| compound | space group | case | theory | volume [Å³/atom] | experiment |
|---|---|---|---|---|---|
| L12 Cu3Pd | - | - | r2SCAN+SOC | 12.4 | volume = 12.56 Å³/atom (diffraction) |
| NiWMo2 | Cmm2 | +0.8% uniaxial strain along [100] | PBE | 14.7 | - |
| CaO6SrTa2 | I-42m | P = 12 GPa | PBEsol | 11.9 | - |
| GeO2Zn | P4/nmm | - | rev-vdW-DF2 | 13.6 | - |